formula & space group & system & method & remark & result & experimental value \\
\hline
Zn$_{2}$Au$_{3}$Sr & P6/mmm & $\mathrm{Sn_{Zn}}$ center, 1 out of 12 & r2SCAN+SOC & - & density of electronic states g(E) within roughly 0.4 eV on either side of the Fermi level 0.383 states/eV per atom & - \\
YBaB$_{12}$ & P4/mmm & neutral $\mathrm{Y_{i}}$ center, 28 atoms per supercell & r2SCAN+rVV10+SOC & - & density of electronic states g(E) within roughly 0.4 eV on either side of the Fermi level 0.140 states/eV per atom & - \\
PtMn$_{2}$Ti & P4/mmm & - & GGA-PBEsol & - & density of electronic states g(E) within roughly 0.4 eV on either side of the Fermi level 1.187 states/eV per atom; largest on-site spin moment 2.356 μ_B & - \\
Ga$_{2}$Ru$_{2}$Sc & P4/mbm & - & EV93 & - & density of electronic states g(E) within roughly 0.4 eV on either side of the Fermi level 0.412 states/eV per atom & - \\
hexagonal zirconium monoxide & - & $\mathrm{Sb_{Zr}}$ center (6-fold site), with 16.7% antimony & GGA-PBEsol & - & density of electronic states g(E) within roughly 0.4 eV on either side of the Fermi level 0.298 states/eV per atom & - \\
CsCl-type RuTi & - & $\mathrm{Na_{Ti}}$ center, with 12.5% sodium & r²SCAN & - & density of electronic states g(E) within roughly 0.4 eV on either side of the Fermi level 0.454 states/eV per atom & - \\
Rh$_{6}$VZr & P4/mmm & neutral $\mathrm{Vac_{Zr}}$ center, 32 atoms per supercell & optB88-vdW & - & density of electronic states g(E) within roughly 0.4 eV on either side of the Fermi level 0.941 states/eV per atom & - \\
Ni$_{3}$Pt$_{3}$Fe$_{2}$ & I4$_{1}$22 & neutral $\mathrm{V_{Fe}}$ center, 32 atoms per supercell & r²SCAN & - & density of electronic states g(E) within roughly 0.4 eV on either side of the Fermi level 0.564 states/eV per atom; spin polarization near the Fermi level -46.50 %; total magnetic moment per cell 37.76 μ_B; largest on-site spin moment 3.432 μ_B & - \\
CuPt$_{12}$Rh$_{3}$ & P4/mmm & - & r²SCAN & - & density of electronic states g(E) within roughly 0.4 eV on either side of the Fermi level 1.385 states/eV per atom; shear modulus (VRH average) 81.53 GPa; modulus of elasticity (Hill average) 222.0 GPa; c$_{11}$ 350.6 GPa; c$_{12}$ 226.5 GPa; c$_{13}$ 225.2 GPa & - \\
AlAg$_{6}$ & R$\bar{3}$ & - & HISS & - & density of electronic states g(E) within roughly 0.4 eV on either side of the Fermi level 0.235 states/eV per atom & - \\
Hf$_{8}$CN$_{5}$ & P1 & $\mathrm{O_{N}}$ center (site 4 of 5), 1 out of 10 & r²SCAN & - & density of electronic states g(E) within roughly 0.4 eV on either side of the Fermi level 0.434 states/eV per atom & - \\
Ni$_{3}$W$_{4}$ & P1 & $\mathrm{Nb_{W}}$ center (site 2 of 4), 1 out of 16 & HSE & - & density of electronic states g(E) within roughly 0.4 eV on either side of the Fermi level 0.625 states/eV per atom & - \\
ZrNb2MoS8 & P3m1 & neutral Mo-on-S antisite (site 4 of 8), 36-atom cell & DFT-LDA & doubtful: a label or description may not fit the structure that was computed & density of electronic states g(E) within roughly 0.4 eV on either side of the Fermi level 0.429 states/eV per atom; spin polarization near the Fermi level -0.34 %; total magnetic moment per cell 1.874 μ_B; largest on-site spin moment 1.540 μ_B & - \\
PdZrMg & P31m & neutral $\mathrm{V_{Pd}}$ center (9-fold site), 27 atoms per supercell & HSE & doubtful: the average over energy may be far from the value at the Fermi level itself, and can even change the other way & density of electronic states g(E) within roughly 0.4 eV on either side of the Fermi level 0.646 states/eV per atom & - \\
W$_{4}$C$_{3}$ & I4/mmm & neutral $\mathrm{V_{W}}$ center (4-fold site), 35 atoms per supercell & BLYP & - & density of electronic states g(E) within roughly 0.4 eV on either side of the Fermi level 0.410 states/eV per atom & - \\
ZnLa$_{2}$N$_{2}$ & I4/mmm & - & r²SCAN & - & density of electronic states g(E) within roughly 0.4 eV on either side of the Fermi level 0.327 states/eV per atom & - \\
Sn$_{6}$Mn$_{6}$Mg & P6/mmm & - & AM05 & - & density of electronic states g(E) within roughly 0.4 eV on either side of the Fermi level 0.644 states/eV per atom; spin polarization near the Fermi level -27.34 %; largest on-site spin moment 2.262 μ_B & ordered moment = 2.29 μB (single crystal, for Mn, 5 K, single-crystal neutron diffraction) \\
mitrofanovite Pt$_{3}$Te$_{4}$ & - & $\mathrm{Zr_{Pt}}$ center (next to 3 Pt and 3 Te), 1 out of 12 & GGA-PBEsol & - & density of electronic states g(E) within roughly 0.4 eV on either side of the Fermi level 0.374 states/eV per atom & - \\
TiSi$_{4}$TaC$_{6}$ & P3m1 & $\mathrm{Ga_{Si}}$ center (site 1 of 4), 1 out of 16 & HSE & - & density of electronic states g(E) within roughly 0.4 eV on either side of the Fermi level 0.126 states/eV per atom & - \\
Ag$_{2}$Pt$_{5}$Mg & C2/m & - & vdW-DF3-opt2 & - & density of electronic states g(E) within roughly 0.4 eV on either side of the Fermi level 0.655 states/eV per atom & - \\
WGeSi & I4mm & neutral $\mathrm{V_{W}}$ center (next to 5 Ge and 5 Si), 36 atoms per supercell & r²SCAN & - & density of electronic states g(E) within roughly 0.4 eV on either side of the Fermi level 0.207 states/eV per atom & - \\
PtCoO$_{4}$ & I4$_{1}$md & $\mathrm{Cu_{Co}}$ center, 1 out of 4 & r²SCAN & doubtful & density of electronic states g(E) within roughly 0.4 eV on either side of the Fermi level 0.402 states/eV per atom; spin polarization near the Fermi level -47.08 %; total magnetic moment per cell 9.521 μ_B; largest on-site spin moment 2.487 μ_B & - \\
post-perovskite calcium ruthenium trioxide & - & - & HSE & - & density of electronic states g(E) within roughly 0.4 eV on either side of the Fermi level 0.314 states/eV per atom & - \\
IrLaCa$_{2}$Sr & P4/mmm & - & r²SCAN & - & density of electronic states g(E) within roughly 0.4 eV on either side of the Fermi level 0.697 states/eV per atom & - \\
Sn$_{2}$Cu$_{9}$Mg & C2/m & neutral $\mathrm{Cu_{Sn}}$ center, 36 atoms per supercell & HSE03 & - & density of electronic states g(E) within roughly 0.4 eV on either side of the Fermi level 0.304 states/eV per atom & - \\
MoTa$_{5}$N$_{6}$ & P$\bar{6}$ & $\mathrm{P_{N}}$ center, with 16.7% phosphorus & GGA-PBEsol & - & density of electronic states g(E) within roughly 0.4 eV on either side of the Fermi level 0.311 states/eV per atom & - \\
Al$_{2}$La$_{3}$ & P4/mbm & - & rMS-RPBEl & - & density of electronic states g(E) within roughly 0.4 eV on either side of the Fermi level 1.232 states/eV per atom & - \\
Ir$_{6}$WNb & P$\bar{6}$m2 & neutral $\mathrm{H_{i}}$ center, 24 atoms per supercell & GGA-PBEsol & - & density of electronic states g(E) within roughly 0.4 eV on either side of the Fermi level 0.461 states/eV per atom & - \\
BiSn$_{4}$As$_{2}$ & C2/m & - & r²SCAN & - & density of electronic states g(E) within roughly 0.4 eV on either side of the Fermi level 0.344 states/eV per atom & - \\
GaPd$_{4}$Ba$_{2}$Sb$_{3}$ & P$\bar{4}$m2 & - & vdW-DF-cx & - & density of electronic states g(E) within roughly 0.4 eV on either side of the Fermi level 0.541 states/eV per atom & - \\
2H-niobium diselenide & - & $\mathrm{Ca_{Nb}}$ center, 1 out of 8 & r2SCAN+D3(BJ) & doubtful: the cells may differ in a second way, such as a distortion that only some of them made, so their differences needn't come from the stated change & density of electronic states g(E) within roughly 0.4 eV on either side of the Fermi level 0.595 states/eV per atom & - \\
Co$_{3}$Ru$_{7}$ & P$\bar{6}$m2 & $\mathrm{Mn_{Co}}$ center (site 1 of 2), with 16.7% manganese & r²SCAN & - & density of electronic states g(E) within roughly 0.4 eV on either side of the Fermi level 0.845 states/eV per atom; spin polarization near the Fermi level -9.00 %; largest on-site spin moment 3.373 μ_B & - \\